{"formula": "tetragonal ordered Ta₀.₅Nb₀.₅Mo₃", "sg": "P4/mmm, #123", "case": "(100) biaxial strain, ε = +2%", "xc": "MS0", "density of states within about 0.2 eV of the Fermi level [states/eV per atom]": 0.503, "energy relative to the unstrained cell [meV/atom]": 15.04, "mean in-plane stress, positive in tension [GPa]": 7.606}
{"formula": "orthorhombic Zn₃Ag", "sg": "Cmmm, #65", "xc": "r2SCAN", "density [g/cm³]": 8.485, "mean distance to the nearest neighbour [Å]": 2.741, "lattice constant a [Å]": 5.541, "lattice constant b [Å]": 7.568, "lattice constant c [Å]": 2.837, "mean distance from the Zn site to its 12 nearest neighbours [Å]": 2.762}
{"formula": "monoclinic ordered Cd₀.₂₅Zn₀.₇₅Se₀.₇₅Te₀.₂₅", "sg": "Cm, #8", "case": "under uniaxial strain of +3% in the [001] direction", "xc": "HSE06", "theoretical band gap [eV]": 1.16}
{"formula": "tetragonal ordered W₀.₅Mo₀.₅Rh", "sg": "P4/mmm, #123", "xc": "PBEsol", "resistivity at 300 K [μΩ cm]": 6.8}
{"formula": "monoclinic PbGe₂Te₃", "sg": "Cm, #8", "xc": "rev-vdW-DF2", "remark": "without LO-TO splitting", "top optical phonon [cm⁻¹]": 146}
{"formula": "trigonal SrMn₂Bi₂", "sg": "P3̄m1, #164", "xc": "HSE06", "remark": "not the ground state", "transverse speed of sound in a polycrystal [km/s]": 1.856, "elastic Debye temperature [K]": 194.6}
{"formula": "PtTe", "sg": "R-3m", "case": "+2.4% uniaxial strain along [1-100], other dimensions held", "measured": "unstrained PtTe (R-3m): band gap = 0 eV (a metal, no gap)", "xc": "N12-SX", "theoretical band gap [eV]": 0.00}
{"formula": "MgAuZn2Se4", "sg": "I-42m", "xc": "HSE06", "lowest optical phonon at the zone centre (negative if imaginary) [cm⁻¹]": 38.51}
{"formula": "rhombohedral Hf₂IrNi₃", "sg": "R3̄m, #166", "xc": "PBEsol", "density of states within about 0.2 eV of the Fermi level [states/eV per atom]": 0.778, "shear modulus (Hill average) [GPa]": 101.6, "Young's modulus (Hill average) [GPa]": 263.9, "elastic constant C11 [GPa]": 363.2, "elastic constant C12 [GPa]": 149.4, "elastic constant C13 [GPa]": 152.7}
{"formula": "trigonal SrPtTeO₆", "sg": "P312, #149", "case": "(0001) biaxial strain, ε = -1.5%", "xc": "r2SCAN+D3(BJ)", "volume [Å³ per atom]": 13.9}
{"formula": "orthorhombic ordered Sc₀.₂₅In₀.₅Al₀.₂₅N", "sg": "Cmmm, #65", "case": "at a pressure of 6 GPa", "xc": "r2SCAN", "volume [Å³ per atom]": 11.1}
{"formula": "AgCaAlTe3", "sg": "P1", "xc": "DD-RSH-CAM", "theoretical band gap [eV]": 2.09}
{"formula": "orthorhombic Ag₂SnTe₃", "sg": "Cmc2₁, #36", "xc": "r2SCAN", "remark": "doubtful: the gap is so narrow that the bands may be inverted", "mean electron mass [electron masses]": 0.05}
{"formula": "monoclinic ordered Ag₂Si₀.₅Ge₀.₅Se₃", "sg": "Cm, #8", "case": "lattice parameters set to Ag₄SiGeS₆ values", "xc": "HSE06", "theoretical band gap [eV]": 0.63}
{"formula": "hexagonal Ta₄InGeN₂", "sg": "P6̄m2, #187", "case": "lattice parameters set to V₄InGeN₂ values", "xc": "TPSS", "density of states within about 0.2 eV of the Fermi level [states/eV per atom]": 0.375}
{"formula": "trigonal ordered Cd₀.₁₂₅Hg₀.₅Zn₀.₃₇₅S", "sg": "P3m1, #156", "xc": "r2SCAN", "volume [Å³ per atom]": 23.4}
{"formula": "Au2SnSb", "sg": "R-3m", "xc": "BEEF-vdW", "lowest optical phonon at the zone centre (negative if imaginary) [cm⁻¹]": 70.50}
{"formula": "ScGaAlN3", "sg": "P3m1", "case": "+0.75% biaxial strain in the (0001) plane", "xc": "PET-MAD-S 1.6 (machine-learned potential)", "volume [Å³ per atom]": 9.7}
{"formula": "zinc-blende GaAs", "sg": "F-43m", "case": "+1.5% uniaxial strain along [001]", "xc": "PET-OMat-S (machine-learned potential)", "energy relative to the unstrained cell [meV/atom]": 1.330, "uniaxial stress, positive in tension [GPa]": 1.149}
{"formula": "Hf2NbV5S12", "sg": "P1", "xc": "r2SCAN", "energy of formation [eV per atom]": -1.15}
{"formula": "monoclinic ordered Rb₀.₅Na₀.₅Ag₂AuS₂", "sg": "C2/m, #12", "xc": "AM05", "mean electron mass [electron masses]": 0.38}
{"formula": "trigonal CaAl₂Si₂O₈", "sg": "P3̄, #147", "measured": "CaAl2Si2O8 (P-1): volume = 12.85 Å³/atom (diffraction)", "xc": "SevenNet-l3i5 (machine-learned potential)", "volume [Å³ per atom]": 13.2}
{"formula": "Mn3FeNi2", "sg": "P4/mmm", "case": "+3% biaxial strain in the (110) plane, other dimensions held", "xc": "MEAM (force field)", "energy relative to the unstrained cell [meV/atom]": 22.07, "mean in-plane stress, positive in tension [GPa]": 9.231}
{"formula": "orthorhombic Na₂CdSiS₂Se₂", "sg": "Fmm2, #42", "xc": "HSE06", "remark": "without LO-TO splitting", "top optical phonon [cm⁻¹]": 498}